{"compound": "rock-salt ZnS", "space_group": "Fm-3m", "method": "MS2", "cell volume per atom [Å³ per atom]": 16.1, "expt.": "ZnS (P63mc): volume = 19.81 Å³/atom (diffraction)"}
{"compound": "chalcopyrite copper gallium sulfide", "method": "PBEsol", "cell volume per atom [Å³ per atom]": 18.3, "expt.": "volume = 18.72 Å³/atom (diffraction)"}
{"compound": "IrCaSi₃", "space_group": "I4mm", "method": "PBEsol", "cell volume per atom [Å³ per atom]": 17.1}
{"compound": "Al₄OsRu₃", "space_group": "Im3̄m", "method": "PET-OMAD-S (machine-learned potential)", "cell volume per atom [Å³ per atom]": 13.2}
{"compound": "K4CdP2", "space_group": "R-3m", "method": "LAK", "cell volume per atom [Å³ per atom]": 36.2}
{"compound": "delta-HAlO₂", "space_group": "Pmn2₁", "system": "+1.5% biaxial strain in the (001) plane", "method": "PBE", "cell volume per atom [Å³ per atom]": 7.4, "expt.": "unstrained HAlO2 (Pmn21): volume = 7.05 Å³/atom (diffraction)"}
{"compound": "rock-salt CaSe", "space_group": "Fm-3m", "system": "at 1.5 GPa", "method": "PBEsol", "cell volume per atom [Å³ per atom]": 24.5}
{"compound": "2H-silicon carbide", "space_group": "P6₃mc", "system": "-2.25% biaxial strain in the (10-10) plane", "method": "GFN1-xTB (tight binding)", "cell volume per atom [Å³ per atom]": 10.9, "expt.": "unstrained SiC (P63mc): volume = 10.34 Å³/atom (diffraction)"}
{"compound": "B1 lithium chloride", "method": "LAK", "cell volume per atom [Å³ per atom]": 16.4, "expt.": "volume = 17.00 Å³/atom (diffraction)"}
{"compound": "zinc telluride", "method": "PBE+U", "cell volume per atom [Å³ per atom]": 29.2, "expt.": "volume = 28.22 Å³/atom (diffraction)"}
{"compound": "platinum", "method": "r2SCAN", "cell volume per atom [Å³ per atom]": 15.3, "expt.": "volume = 15.08 Å³/atom (diffraction)"}
{"compound": "akimotoite (MgSiO3)", "space_group": "R-3", "method": "LDA", "cell volume per atom [Å³ per atom]": 8.5, "expt.": "volume = 8.75 Å³/atom (diffraction)"}
{"compound": "SnCuSc", "space_group": "F4̄3m", "method": "PET-MAD-S 1.6 (machine-learned potential)", "cell volume per atom [Å³ per atom]": 19.8}
{"compound": "Be₂CaN₂", "space_group": "I4/mcm", "method": "PBEsol", "cell volume per atom [Å³ per atom]": 10.3, "expt.": "volume = 10.64 Å³/atom (diffraction)"}
{"compound": "ordered Ga₀.₅Al₀.₅P", "space_group": "P4̄m2", "system": "+1% biaxial strain in the (001) plane", "method": "r2SCAN", "cell volume per atom [Å³ per atom]": 20.6}
{"compound": "hexagonal tungsten carbide", "method": "r2SCAN", "cell volume per atom [Å³ per atom]": 10.4, "expt.": "volume = 10.38 Å³/atom (300 K, diffraction)"}